DFT results

Hf1 Si1 Ti1 [Ima2] by r2SCAN+SOC -> cell volume per atom 17.0 Å3/atom
Al2 Ga3 P6 Tl1 [P3m1] by GFN1-xTB (tight binding) -> bulk modulus B0 63 GPa
Mg1 Ti1 [P4/nmm] by r²SCAN -> mass density 3.079 g/cm³, average nearest-neighbor distance ⟨dNN⟩ 2.847 Å, lattice parameter along the a axis 2.882 Å, lattice parameter c 9.369 Å, average distance from the Mg site to its 12 nearest neighbors 3.105 Å
Ba3 O7 Ti2 [Fmm2], -0.75% strain applied along the [010] axis by SevenNet-0 (machine-learned potential) -> cell volume per atom 15.0 Å3/atom
Ga1 H12 N1 Sn3 [R3m] by rVV10 -> cell volume per atom 14.4 Å3/atom
L12 MnPt3 [Pm-3m] by r2SCAN+rVV10 -> cell volume per atom 14.8 Å3/atom; vs expt.: volume 14.80 Å³/atom (diffraction)
Au1 Co1 Fe3 Ti1 [R3m] by TM (remark: doubtful) -> mean density of states in a window of roughly ±0.4 eV centred on EF 0.851 states/eV per atom, spin polarisation in the vicinity of the Fermi level -42.27 %, maximum local spin moment 2.315 μB
Ba1 Cu1 Zn1 [P-6m2] by BLYP -> cell volume per atom 27.1 Å3/atom
Cd1 Ga1 Ni1 [Amm2] by DFT-LDA -> cell volume per atom 16.2 Å3/atom
Cu2Zn3 [P-3m1], on the lattice of Cu2Al3 by r²SCAN -> out-of-plane (c-axis) ρλ product 7.787 10⁻¹⁶ Ω m²
fluorite-type PtAl2, -3.6% strain applied along the [001] axis by HSE12s (remark: without LO-TO splitting) -> maximum zone-center phonon frequency (no LO-TO splitting) 334 cm-1
Cd1 Mg2 Se4 Zn1 [Cm] by HISS -> longitudinal sound speed in the polycrystalline material 4.343 km s⁻¹, speed of sound (shear waves, polycrystal) 2.157 km s⁻¹, Debye temperature from elastic wave velocities 243.9 K